{"formula": "ZrPdGeSi", "sg": "Pmn21", "xc": "AM05", "atomic volume [Å^3/atom]": 16}
{"formula": "zinc blende InN", "measured": "InN (P63mc): volume 15.39 Å³/atom (diffraction)", "xc": "r2SCAN", "atomic volume [Å^3/atom]": 16}
{"formula": "Hf3Zn", "sg": "Pm-3m", "xc": "HSE06", "frequency of the lowest Γ-point optical mode (negative values denote imaginary frequencies) [cm-1]": 124.3}
{"formula": "tetragonal ordered Sr0.25Ca0.75S", "sg": "P4/mmm", "xc": "HSE06", "computed band-gap energy [eV]": 3.4}